Calculated properties

Task: estimate the DFT (LDA) result for CuPtAl2 (Pmmm).
Answer: calculated bandgap energy 0.00 eV

Q: What does PBEsol+D3 give for zinc-blende BN (shear strain of +1.5% between the [110] and [001] directions)?
A: The calculated bandgap energy is 4.33 eV.
When unstrained BN (cubic (zincblende), F-43m) is measured, the band gap is 6.0 eV (indirect).

Task: estimate the GW (G₀W₀@PBE) result for cubic ordered Mg₀.₇₅Hg₀.₂₅S (P-43m).
Answer: calculated bandgap energy 3.21 eV

Task: estimate the BEEF-vdW result for orthorhombic La₂Ir₂Zn (Immm) (cell parameters taken from La₂Ni₂Zn).
Answer: calculated bandgap energy 0.00 eV

Task: estimate the DFT (LDA) result for tetragonal La₂Hf₂O₅Se₂ (I4/mmm).
Answer: calculated bandgap energy 1.63 eV

Q: What does HISS+SOC give for rhombohedral ZnSb₂S (R3m)?
A: The calculated bandgap energy is 1.02 eV.

Task: estimate the PBE0+SOC result for orthorhombic In₂Ga₃BP₆ (Pmm2).
Answer: calculated bandgap energy 1.78 eV

Task: estimate the hybrid DFT (HSE06) result for monoclinic TaNO (C2/m).
Answer: calculated bandgap energy 3.35 eV
As measured, TaNO (C2/m) has a band gap of 2.03 eV (powder, optical).

Task: estimate the DD-RSH-CAM+SOC result for orthorhombic Cd₃ZnTe₃S (Pmm2) (+2% [001] uniaxial strain).
Answer: calculated bandgap energy 1.33 eV

Q: What does hybrid DFT (HSE06) give for rhombohedral BeCu₄S₄Te (R3m)?
A: The calculated bandgap energy is 0.00 eV.

Task: estimate the WC result for tetragonal EuCo₂Ge₂ (I4/mmm).
Answer: calculated bandgap energy 0.00 eV

Q: What does DD-RSH-CAM give for trigonal CaCl₂ (P-3m1)?
A: The calculated bandgap energy is 8.72 eV.
As measured, CaCl2 (Pnnm) has a band gap of 10.5 eV (single crystal, XPS and quantum yield).

Q: What does DFT (r2SCAN) give for monoclinic Sn₂TaNbO₇ (Cm) (+3% [001] uniaxial strain)?
A: The calculated bandgap energy is 2.05 eV.

Q: What does optB88-vdW give for orthorhombic Ti₄Ru₃Cu (Pmmm) (cell parameters taken from Ti₄Co₃Cu)?
A: The calculated bandgap energy is 0.00 eV.

Q: What does evGW0@r²SCAN give for Ag2GeS2Se (Cmc21)?
A: The calculated bandgap energy is 1.52 eV.

Q: What does DFT (LDA) give for monoclinic ZnHgSSe (Cc)?
A: The calculated bandgap energy is 0.34 eV.